HSE06 gives In3CoSc3Ge2 (P-62m) a calculated band gap of 0.00 eV.
r2SCANh gives SnSrF6 (R-3) a calculated band gap of 7.66 eV.
PBEsol+DMFT gives La3RuSi (Pm-3m) a calculated band gap of 0.00 eV.
CAM-B3LYP predicts that AgCsO (I4/mmm) (on the lattice of CsAuO) has a calculated band gap of 5.65 eV.
HSE06 gives GaAl6NAs6 (Cm) (+1.2% uniaxial strain along [100]) a calculated band gap of 0.98 eV.
HSE06 gives MoCoPt2 (Pmm2) (spins parallel) a calculated band gap of 0.00 eV.
r²SCAN gives HfTe3Se (Ama2) a calculated band gap of 0.00 eV.
DD-RSH-CAM gives SrBa2I6 (P-62m) (+1.6% uniaxial strain along [11-20], other dimensions held) a calculated band gap of 4.48 eV.
r2SCAN-L gives Nb3B4 (Immm) (+3% shear strain between [010] and [100]) a calculated band gap of 0.00 eV. When unstrained Nb3B4 (Immm) is measured, the band gap is 0 eV (metallic, no gap).
r2SCAN+D3(BJ) gives Zr2Si (dizirconium silicide) (I4/mcm) a calculated band gap of 0.00 eV. Experimentally, it has a band gap of 0 eV (tetragonal, metallic, no gap).
HSE12 predicts that Ru2As3Bi (Pm) has a calculated band gap of 0.63 eV.
LDA predicts that C5H8NO3PTe (P21/c) has a calculated band gap of 1.63 eV.
MGGAC predicts that PtSnTi2S8 (P2/m) has a calculated band gap of 0.41 eV.
HSE03 gives PbAlAgSe4 (I-4) a calculated band gap of 1.16 eV.
evGW@r2SCAN predicts that Ga2Te5 (digallium pentatelluride) (Cmc21) (+1.6% uniaxial strain along [100], other dimensions held) has a calculated band gap of 1.47 eV. Measurements on Ga2Te5 (I4/m) find a smallest direct gap of 1.36 eV (film, optical absorption corrected for scattering).
HSE06+D3(BJ) gives C16H4Cl4Bi4 (P-1) (remark: doubtful) a calculated band gap of 0.69 eV.
HSE06 gives Cu2InBi (Pmm2) a calculated band gap of 0.00 eV.
PBEsol+DMFT gives CrSCl (chromium sulfide chloride) (Pmmn) (+1% biaxial strain in the (001) plane, other dimensions held) a calculated band gap of 1.18 eV.
RS-DDH predicts that NbHf2AlO8 (I-4m2) has a calculated band gap of 4.61 eV.
r²SCAN predicts that Ta2NbMo3 (I4/mmm) (-1.5% biaxial strain in the (001) plane) has a calculated band gap of 0.00 eV.
HSE06 gives Ga2CoO6 (Pnnm) (no spin) a calculated band gap of 0.00 eV.
LDA predicts that SrS3 (strontium trisulfide) (Aea2) has a calculated band gap of 0.94 eV.
GGA-PBEsol predicts that NiPt2CoFe6 (P4mm) has a calculated band gap of 0.00 eV.
r²SCAN predicts that Ru9ScY2 (R-3m) has a calculated band gap of 0.00 eV.
PBEsol+DMFT gives CuO2F (C2221) (-1% biaxial strain in the (001) plane) a calculated band gap of 0.00 eV.
HSE06 predicts that Ir4Pt6Ni2CuAu3 (P1) (at 3 GPa) has a calculated band gap of 0.00 eV.
GGA-PBEsol predicts that Hg2Mg2STe3 (R3m) has a calculated band gap of 0.00 eV.
B3LYP predicts that CdHfO3 (cadmium hafnate) (R-3) has a calculated band gap of 4.95 eV.
TASK predicts that C4H9NO4Se (Pc) (at 3 GPa) has a calculated band gap of 4.66 eV.
r2SCAN-L gives PtBa4 (Pm-3m) a calculated band gap of 0.00 eV.
revTPSS gives AgYS2O8 (C2/m) a calculated band gap of 3.62 eV.
HSE06 predicts that Pd6FeHf (P4/mmm) (-2.4% biaxial strain in the (001) plane, other dimensions held) has a calculated band gap of 0.00 eV.